Computed values

At the ωB97X-D3(BJ) level, an intermediate of the gas-phase ligand exchange Rh(C2H4)2(acac) + Al(CH3)3 → Rh(C2H4)2(CH3) + Al(acac)(CH3)2 (singlet, with both the old and the new bonds; acac: acetylacetonate) shows an Al–O distance (bond formed in the reaction) of 1.84 Å and a Mayer bond order (MBO) of the Al–O bond created during the reaction of 0.68.
According to ωB97M-V//r²SCAN+rVV10 with a CCSD(T) cluster correction, the reaction O-MoCl2(OH)2* + H2O → O-MoCl(OH)3* + HCl (co-reactant's ligand exchange; following O-H* + MoCl5 → O-MoCl4* + HCl and then O-MoCl4* + H2O → O-MoCl3(OH)* + HCl and then O-MoCl3(OH)* + H2O → O-MoCl2(OH)2* + HCl; the grafted Mo is bonded to one O of the surface) on α-cristobalite SiO<sub>2</sub>(101) surface with a single-silanol density of 4.9 nm⁻² (surface cell area 1.63 nm²) (remark: not checked against measurements; other bonds change too) has an overall reaction energy, from separated reactants to separated products of 0.20 eV, an energy of reaction from isolated reactants to adsorbed products, before any product desorbs of -0.12 eV and a desorption energy of the gaseous product of 0.32 eV.
According to r²SCAN+rVV10, a full inhibitor layer of acetic acid (bound by AcOH → C2H3O2* + ½ H2) on bare W(110) (1.48 nm² cell, 7.4 molecules per nm²) (remark: this method missed its lab check on layers' densities and losses) has a reaction energy per molecule, averaged over the layer of -2.25 eV and an energy change on re-adsorption of the most loosely bound inhibitor molecule of -0.77 eV.
At the PBEsol on rescaled r²SCAN geometries level, brittle cleavage parallel to the (10-11) crystallographic plane of Al<sub>2</sub>O<sub>3</sub> (R-3c) (corundum structure, cleaved between layers 0.44 Å apart, both surfaces O-terminated) (remark: not checked against measurements) shows a relaxed cleavage energy (sum over both faces, 1×1 cell) of 4.72 J m-2, an ideal work of separation W<sub>sep</sub> to create two unrelaxed surfaces of 7.10 J m-2 and an ideal cleavage strength (rigid separation, estimated at the opening where the r2SCAN stress peaks) of 50.6 GPa.
According to rev-vdW-DF2, adsorbed SiBr<sub>2</sub>I on Si-terminated tetragonal WSi<sub>2</sub>(112) has a shortest silicon-silicon bond from adsorbate to surface of 2.34 Å, a maximum Br-Si bond length within the adsorbate of 2.25 Å and a d(Si–I) in the adsorbate of 2.48 Å.
At the PBE0-D3(BJ)//ωB97X-D3(BJ) level, the gas-phase dissociative ionization e⁻ + MoCp2Cl → MoCpCl + Cp⁺ + 2 e⁻ (remark: not checked against measurements) shows a 0 K thermochemical threshold energy of 11.74 eV.
At the rev-vdW-DF2 level, an ordered monolayer of the thiol C11H24S (R-SH → RS* + ½ H2, R = undecyl) on clean ruthenium (0001) surface (grafting density 4.54 molecules/nm², 2 per simulation cell) (remark: not checked against measurements) shows a reaction energy per molecule relative to the uncoated surface and gas-phase molecules (negative = favorable) of -3.00 eV, an area-normalized reaction energy with respect to the uncoated substrate and the vapor (negative values favorable) of -13.6 eV/nm² and a bare-substrate work function of 5.34 eV.
At the scalar-relativistic r²SCAN level, a neutral Se atom interacting with a neutral Ba atom in vacuum (best candidate found for the electronic ground state) shows an energy separation of the two lowest-lying electronic configurations found at an internuclear distance of 1.2 Å of 0.14 eV, an energy separation of the two lowest-lying electronic configurations found at an internuclear distance of 1.3 Å of 0.41 eV, an energy separation of the two lowest-lying electronic configurations found at an internuclear distance of 1.4 Å of 0.56 eV, an energy separation of the two lowest-lying electronic configurations found at an internuclear distance of 1.5 Å of 0.02 eV, an energy separation of the two lowest-lying electronic configurations found at an internuclear distance of 1.6 Å of 0.28 eV and an energy separation of the two lowest-lying electronic configurations found at an internuclear distance of 1.8 Å of 0.64 eV.
At the RPBE//rev-vdW-DF2 level, the reaction 8/3 CoAl(s) + Co(acac)2(g) → 4/3 Al2O3(s) + 11/3 Co(s) + 13/2 C(s) + 7/2 CH4(g) (acac: acetylacetonate) (remark: this method missed its lab check, putting depositions too far uphill) shows a reaction energy (electronic) of -10.74 eV, a ΔG<sub>rxn</sub> (200 °C, each gas at 1 bar) of -11.87 eV, a ΔG<sub>rxn</sub> (300 °C, each gas at 1 bar) of -12.05 eV and a ΔG<sub>rxn</sub> (400 °C, each gas at 1 bar) of -12.22 eV.
According to r2SCAN, the ruthenium–vacancy complex (Ru<sub>Rh</sub>–Va<sub>Rh</sub>) in fcc Rh (in the lowest-lying minimum on its diffusion path) (remark: a rival form or path lies close; the same calculation in PBEsol missed its lab check) has a minimum principal component of the elastic dipole tensor (positive = expansive) of -9.2 eV, a middle principal value of the elastic dipole tensor P<sub>ij</sub> (positive = expands the crystal) of -9.1 eV and a P<sub>1</sub> (elastic dipole principal values ordered P<sub>1</sub> ≥ P<sub>2</sub> ≥ P<sub>3</sub>, positive for dilatation of the crystal) of -9.1 eV.
According to PBEsol, the band of the antisymmetric deformation of GeH3 bonded to Si (4 modes per cell) at the reacting site after the step Ge2H6(g) → GeH3* + GeH3* (at the two atoms of one dimer (bare Si and bare Si)) on otherwise H-covered Si(001)-2×1 (2.4 nm² cell) (remark: the product may have lower forms) has an intensity-weighted band center in the harmonic approximation of 842 cm-1.
At the r²SCAN with semicore states level, an In atom (bonded to 5 O at 2.09 to 2.21 Å) in amorphous InGaZnO4 of low density (5.24 g/cm³) (defect-free, quenched sample 5) (remark: such values missed their lab check, which had only other elements; a learned potential made the glass) shows a ¹¹⁵In quadrupole coupling C_Q (eQV_zz/h) of 207 MHz.
At the r2SCAN level, Pd<sub>5</sub>InSe (P4/mmm) shows a cell length a of 4.049 Å and a c-axis lattice parameter of 7.066 Å. Experiment gives Pd5InSe (P4/mmm) a = 4.029, c = 6.986 Å (powder diffraction).
According to r²SCAN+rVV10, aluminum- and fluorine-doped tetragonal Hf<sub>0.5</sub>Zr<sub>0.5</sub>O<sub>2</sub> (space group P42/nmc) with Al on 12.5% of the cation sites and F on 6.25% of the anion sites (relaxed lattice parameters and positions (zero stress), one Hf<sub>14</sub>Zr<sub>14</sub>Al<sub>4</sub>O<sub>60</sub>F<sub>4</sub> SQS, no configurational averaging) (remark: this method missed its lab check; the tetragonal cell is distorted, and is tetragonal only on average) has a mean static dielectric constant at fixed strain of 35.0, a lowest principal low-frequency permittivity at constant strain, electronic plus ionic of 18.2, an intermediate principal value of the clamped static dielectric tensor of 40.2 and a maximum principal value of the clamped static dielectric tensor (constant strain) of 46.5.
According to scalar-relativistic PBE0, a neutral Tc atom interacting with a neutral Te atom in vacuum (ΔE = E<sub>pair</sub> − ΣE_atom, lowest electronic state identified) (remark: not checked against measurements) has an energy relative to the separated atoms at R = 1.4 Å of 48.62 eV, an energy relative to the separated atoms at R = 1.5 Å of 31.21 eV, an energy relative to the separated atoms at R = 1.6 Å of 19.18 eV, an energy relative to the separated atoms at R = 1.8 Å of 6.019 eV, an energy relative to the separated atoms at R = 2 Å of -0.153 eV and an energy relative to the separated atoms at R = 2.2 Å of -2.640 eV.
According to LC-ωPBE-D3(BJ)/SMD//B3LYP-D4, the splitting of the silicon–nitrogen bond of Si(OH)<sub>2</sub>-NH in the Si(OH)<sub>2</sub>NH(SiH<sub>2</sub>NH)<sub>3</sub> ring, a molecular model of silicon nitride, on reaction with OH⁻ in water (associative pathway, 3 additional explicit waters, etchant concentration 1 mol/L) (remark: this method missed its lab check; ωB97M-V's Si-N barriers are far below those from measured etch rates) has an activation free energy at 25 °C (largest rise from the reactants or any earlier minimum) of 66.2 kJ mol⁻¹ and a base-10 logarithm of the per-bond Eyring rate in s⁻¹ at 25 °C and an etchant concentration of 1 mol L⁻¹ of 1.2.
According to r²SCAN+rVV10, the reaction iPrOH → OiPr* + H* (by O-H scission; iPrOH = isopropanol) on amorphous HfO2 with 6.7 OH per nm² (1.19 nm² cell) (remark: not checked against measurements; one patch of a glass that a learned potential made) has a ΔE<sub>r</sub> for forming the adsorbed products from the non-interacting reactants of -1.10 eV.
At the r²SCAN+rVV10 level, a freestanding Hf<sub>0.5</sub>Zr<sub>0.5</sub>O<sub>2</sub> membrane with (011) faces and 8 cation layers, derived from the polar oIII polymorph (Pca2_1) (1 H<sub>2</sub>O adsorbed per side and 1 H⁺ moved to the negative side from the positive side for every 37 Å², alternately stacked Hf and Zr planes, polar direction parallel to c) (remark: not checked against measurements) shows an effective coordination number (ECN) in cation layer 1, counting from the positively polarised face of 5.6, an effective coordination number (ECN) in cation layer 2, counting from the positively polarised face of 6.5, an effective coordination number (ECN) in cation layer 3, counting from the positively polarised face of 6.8, an effective coordination number (ECN) in cation layer 4, counting from the positively polarised face of 6.7, an effective coordination number (ECN) in cation layer 5, counting from the positively polarised face of 6.7 and an effective coordination number (ECN) in cation layer 6, counting from the positively polarised face of 6.7.
According to r2SCAN, Ga<sub>2</sub>O<sub>3</sub> (C2/m) (monoclinic β-gallia structure with a > c > b and β = 104°, sheared along [00-1] on (100), all other stresses zero) has a shear force per unit deformed area at 1.4% shear strain of 1.13 GPa, a shear force per unit deformed area at 3.5% shear strain of 2.95 GPa, a shear force per unit deformed area at 7% shear strain of 5.80 GPa, a shear force per unit deformed area at 10.5% shear strain of 8.65 GPa, a shear force per unit deformed area at 14% shear strain of 11.5 GPa and a shear force per unit deformed area at 17.5% shear strain of 13.8 GPa.
At the HSE06 level, a Si dangling bond backed by two Si and one Ge near the SiO<sub>2</sub>/Si<sub>0.75</sub>Ge<sub>0.25</sub>(110) interface, with the Si<sub>0.75</sub>Ge<sub>0.25</sub> strained to Si (at a depth of 0.9 Å in the Si<sub>0.75</sub>Ge<sub>0.25</sub> from interface 2) (remark: one site in one model) shows a net spin magnetic moment in charge state +1 of 0.00 Bohr magnetons, a shortest interatomic distance from the Si atom to a bonded neighbor, Si, charge state +1 of 2.322 Å and a net atomic charge on the Si atom from IAO population analysis, charge state +1 of 0.14 e.
At the r²SCAN+rVV10 level, the reaction Ru(dmbd)(CO)3 → Ru(dmbd)(CO)2* + CO* (Ru(dmbd)(CO)3 = tricarbonyl(2,3-dimethylbutadiene)ruthenium) at a full inhibitor layer of pyridine (bound by pyridine → C5H4N* + ½ H2; 4.7 per nm²), less one molecule per cell, on pristine Cu(111) (1.48 nm² surface unit cell) (remark: an unconfirmed saddle) shows a q<sub>Bader</sub> of the reacting Cu atom at the transition state of -0.01 e, a q<sub>Bader</sub> of the reacting Ru atom at the transition state of 0.81 e and a q<sub>Bader</sub> of the reacting C atom at the transition state of 0.89 e.
According to LAK on r²SCAN geometries, an H atom (of a hydroxyl; nearest O at 0.990 and 1.77 Å; its O has Zn at 1.92 Å (which has 4 O), In at 2.18 Å (5 O)) at interstitial H (charge +1; as a hydroxyl; nearest metals Zn at 2.4 Å, In at 2.5 Å, Ga at 2.5 Å, Ga at 2.5 Å and Zn at 2.6 Å) in a-InGaZnO (In:Ga:Zn = 2:1:2) (remark: such values missed their lab check, which had only other elements; a learned potential made the glass) has a C_Q (e²qQ/h) of ²H of 0.214 MHz and an EFG asymmetry parameter η of 0.02.
At the r²SCAN+rVV10 level, MoCl5 adsorbed on pristine Ir(111) (1.02 nm² surface unit cell) shows an E<sub>ads</sub> of the molecule (negative = bound) of -4.16 eV.
According to r²SCAN+rVV10//rev-vdW-DF2, NH* + O* → OH* + N* on an Si-terminated tetragonal-phase MoSi<sub>2</sub>(112) slab (remark: the same calculation in rev-vdW-DF2 missed its lab check) has an activation barrier with respect to the separately adsorbed reactants of 0.74 eV.